crystal, symmetry, system, functional, result, measured
Co3 Mn4 Ru1, Pmmm, "substitutional Ir impurity at the Ru site, site fraction 1/4", PBEsol, "lattice parameter a 2.843 Å; b 4.053 Å; c-axis lattice parameter 8.068 Å; ⟨dNN⟩ (dopant site, 14-fold coordination) 2.662 Å; per-atom volume change ΔV/V0 0.423 %", -
SrYNi2Ge4, C2, "La substituting for Sr, 1 in 4", r2SCAN, "lattice parameter a 4.227 Å; b 16.97 Å; c-axis lattice parameter 4.141 Å; ⟨dNN⟩ (dopant site, 15-fold coordination) 3.235 Å; per-atom volume change ΔV/V0 -0.169 %", -
S4 Se2 Sn1 W2, P1, "substitutional Te impurity at the S site (site 4 of 4), site fraction 1/16", r2SCAN+rVV10, "lattice parameter a 3.346 Å; b 6.633 Å; c-axis lattice parameter 9.164 Å; ⟨dNN⟩ (dopant site, 3-fold coordination) 2.810 Å; per-atom volume change ΔV/V0 2.052 %", -
Cl2 K1 Tl1, P4/mmm, -, r2SCAN, lattice parameter a 5.382 Å; c-axis lattice parameter 3.803 Å, -
Ba2 Cd2 Sb3, C2/m, -, r2SCAN, lattice parameter a 18.28 Å; b 4.873 Å; c-axis lattice parameter 13.53 Å, "a = 18.072, b = 4.824, c = 13.403 Å (170 K, X-ray diffraction, on the paper's own axes)"
Cu2 Ge1 O4, Fddd, -, r2SCAN, lattice parameter a 7.879 Å; b 7.879 Å; c-axis lattice parameter 9.773 Å, -
Cd2 Hg1 S6 Zn3, P3m1, "substitutional Sb impurity at the S site (next to 1 Hg and 3 Zn), site fraction 1/18", r2SCAN, "lattice parameter a 3.992 Å; c-axis lattice parameter 19.92 Å; ⟨dNN⟩ (dopant site, 4-fold coordination) 2.612 Å; per-atom volume change ΔV/V0 2.071 %", -
GeSi7, I-42m, "P substituting for Si (site 2 of 3), 1 in 28", r2SCAN, "lattice parameter a 5.469 Å; c-axis lattice parameter 10.82 Å; ⟨dNN⟩ (dopant site, 4-fold coordination) 2.341 Å; per-atom volume change ΔV/V0 -0.802 %", -